Simulation summary

Sr2CuCl4I2 (I4/mmm) was studied in LDA (remark: doubtful: it relaxed to a cell whose proportions differ from the given one's by over 8%), where its density of states within about 0.2 eV of the Fermi energy equals 0.405 states/eV per atom.
Within PBEsol, NaLiSc2Hf4O12 (Pm) is found to have an atomic volume of 11.6 A^3/atom.
YIn3N4 (Pmmm) was studied in PBEsol, where its density equals 7.798 g/cm^3, its mean nearest-neighbor separation equals 2.333 Å, its lattice parameter a equals 3.337 Å, its unit cell dimension b equals 4.751 Å, its lattice parameter c equals 6.574 Å and its mean bond length between the In site and its 6 nearest neighbours equals 2.348 Å.
Within PBEsol, CdMg2Sn (F-43m) is found to have a formation energy of -0.02 eV/atom.
Within GFN1-xTB (tight binding), α-Sn (Fd-3m) (biaxial ε∥ = +1.5%, (001) plane) is found to have a strain energy per atom of 2.785 meV atom⁻¹ and a mean in-plane stress (negative in compression) of 0.854 GPa.
Experiment gives SiO2 (rutile (stishovite), P42/mnm) a highest zone-centre phonon of 967 cm⁻¹ (Raman scattering). orthorhombic tridymite (SiO2) (C2221) was studied in PBEsol (remark: without LO-TO splitting), where its ω_max(Γ) equals 1234 1/cm.
In the lab, unstrained GeBi2Te4 (R-3m) shows a band gap of 0.18 eV. Within LDA, GeBi2Te4 (R-3m) (biaxial ε∥ = +2%, (0001) plane) is found to have a calculated direct band gap of 0.327 eV.
Within RPBE, YSc2N3 (P-3m1) (remark: doubtful: so small a gap may close between the k-points) is found to have a calculated bandgap of 0.03 eV.
Within PET-OMat-S (machine-learned potential), NbMoN2 (P3m1) is found to have an atomic volume of 12.7 A^3/atom.
BaCaH4 (Pmn21) was studied in PBEsol, where its formation energy equals -0.54 eV/atom.
In experiments on unstrained BN (zinc blende, F-43m), the highest zone-centre phonon is 1055 cm⁻¹ (UV Raman). Within GFN1-xTB (tight binding), BN (F-43m) (-2% biaxial strain in the (001) plane) (remark: without LO-TO splitting) is found to have an ω_max(Γ) of 1046 1/cm.
Fe2PtPd3Ni2 (Amm2) was studied in PET-OMat-S (machine-learned potential), where its formation energy equals -0.10 eV/atom.
Within PBE, Mn2SeTe (P-6m2) is found to have a lattice parameter a of 3.929 Å, a lattice parameter c of 6.367 Å, a density of 6.173 g/cm^3 and a mean nearest-neighbor separation of 2.740 Å.
Experimentally, AlSb (phase not stated) has a smallest direct gap of 2.3 eV (298 K, at zone centre). wurtzite AlSb (P63mc) was studied in GW (G₀W₀@PBE), where its calculated direct band gap equals 1.627 eV.
RuNi3Si8 (Cmmm) was studied in LAK, where its density of states within about 0.4 eV of the Fermi energy equals 0.199 states/eV per atom.
In the lab, Cd2ZnSe3 (alloy, P63mc) shows a band gap of 1.99 eV (295 K, photoluminescence). Within PBE, Cd2ZnSe3 (I-4m2) is found to have a calculated bandgap of 0.62 eV.